First-principles data

formula & space group & case & method & result & lab value \\
\hline
hexagonal cadmium telluride & - & - & PBE & volume 36.4 Å³/atom & CdTe (F-43m): volume 34.01 Å³/atom (diffraction) \\
D022 tantalum trialuminide & - & +1% [110] uniaxial strain & PBEsol & lattice parameter a 3.846 Å; c-axis length 8.487 Å; ρ 6.927 g/cc; average nearest-neighbor distance ⟨d$_{NN}$⟩ 2.705 Å; shortest Al–X distance (X in the first shell) 2.705 Å; longest Al bond length in the first coordination shell 2.864 Å & unstrained TaAl3 (D022, I4/mmm): a = 3.842, c = 8.553 Å; unstrained TaAl3 (I4/mmm): density 7.02 g/cm³ (given as specific gravity) \\
4H-germanium & - & starting from the P63/mmc structure & Tersoff (force field) & K$_0$ 76 GPa & Ge (4-coordinated, Fd-3m): bulk modulus 75 GPa \\
NiRu intermetallic & R$\bar{3}$m, no. 166 & using the NiFe cell parameters & PBEsol & average nearest-neighbor distance ⟨d$_{NN}$⟩ 2.474 Å; average distance from the Ru site to its 12 nearest neighbors 2.480 Å & - \\
ScGa2AlO6 & Cm & at 10 GPa & PBE & volume 10.1 Å³/atom & - \\
α-sodium metavanadate & C2/c, no. 15 & - & PET-MAD-S 1.6 (machine-learned potential) & volume 13.8 Å³/atom & NaVO3 (Cc): volume 13.74 Å³/atom (diffraction) \\
FeCo$_2$Ga intermetallic & Cmmm, no. 65 & - & PBEsol & calculated band gap 0.00 eV & FeCo2Ga (Fm-3m): band gap 0 eV (metallic, no gap) \\
Al$_3$NP$_2$ & P3m1, no. 156 & - & PBE & frequency of the lowest Γ-point optical mode (negative values denote imaginary frequencies) 93.38 cm^-1 & - \\